Computed values

tetragonal Al2Co2CuPt (P-4m2) was studied in PBEsol, where its calculated E_gap equals 0.00 eV.
trigonal ordered VS0.5Se1.5 (P-3m1) was studied in LDA (remark: doubtful: it includes the strain energy of another functional's geometry), where its ΔE_f equals -0.80 eV per atom.
trigonal S2SeZn3 (P3m1) (at 4 GPa) was studied in Stillinger-Weber (force field), where its cell volume per atom equals 20.0 A^3/atom.
A sheet of Bi4SeTe5 (+1.2% uniaxial strain in its plane, at right angles to a shortest lattice vector) was studied in PBEsol, where its E_strained − E_unstrained equals 0.742 meV per atom and its uniaxial stress as force per unit width (positive for tension) equals 0.637 N/m.
cubic BaBiFeO6Sr (F-43m) (+3.6% biaxial strain in the (001) plane) was studied in PBEsol (remark: not the ground state), where its largest local magnetic moment (spin contribution) equals 2.550 μB and its mean in-plane stress σ_∥ (positive = tensile) equals 8.558 GPa.
In the lab, BaSe (Fm-3m) at ambient pressure shows a volume of 35.94 Å³/atom (diffraction). hexagonal BaSe (P63/mmc) (at 0.5 GPa, started as wurtzite) was studied in r2SCAN, where its cell volume per atom equals 44.1 A^3/atom.
Mg2GeSiO6 (R3) was studied in SevenNet-0+D3(BJ) (machine-learned potential) (remark: without LO-TO splitting), where its highest optical phonon frequency at Γ equals 743 cm^-1.
Within GFN1-xTB (tight binding), cubic Ag7Li (Fm-3m) (remark: without LO-TO splitting) is found to have a highest optical phonon frequency at Γ of 210 cm^-1.
orthorhombic Al3AsPSb (Imm2) was studied in MACE-MPA-0 (machine-learned potential), where its elastic Debye temperature θ_D equals 354.4 K.
trigonal MgSSeZn (P3m1) (-1.5% biaxial strain in the (0001) plane) was studied in PBE (remark: without LO-TO splitting), where its highest optical phonon frequency at Γ equals 339 cm^-1.
In experiments on HgTe (F-43m) at ambient pressure, the volume is 33.70 Å³/atom (diffraction). Within r2SCAN, cinnabar HgTe (at 0.5 GPa) is found to have a cell volume per atom of 31.8 A^3/atom.
Within PBE, trigonal ordered Mg0.5Cd0.5Se (P3m1) (remark: without LO-TO splitting) is found to have a highest optical phonon frequency at Γ of 261 cm^-1.
Within PBEsol, orthorhombic MgSiN2 (Pna21) (-1% biaxial strain in the (010) plane) is found to have a hole effective mass m_h* harmonically averaged over directions of 1.389 mₑ, an E_strained − E_unstrained of 1.787 meV per atom and a mean in-plane stress σ_∥ (positive = tensile) of -2.662 GPa.
Within PBEsol, Be (P63/mmc) (+0.8% biaxial strain in the (0001) plane) is found to have a lowest q = 0 optical phonon frequency ν_opt (minus sign if imaginary) of 471.3 cm^-1.
monoclinic BaO12P4Sr (P2/m) (+0.75% shear strain between [100] and [010]) was studied in PBEsol, where its average nearest-neighbour interatomic distance equals 1.811 angstrom, its shortest Sr–neighbor distance in the first coordination shell equals 2.532 angstrom and its longest Sr–neighbour distance in the first coordination sphere equals 2.556 angstrom.
Within PBEsol, rhombohedral AgNbO3 (R3c) is found to have a maximum phonon frequency at Γ (simulation cell) of 866.0 cm^-1.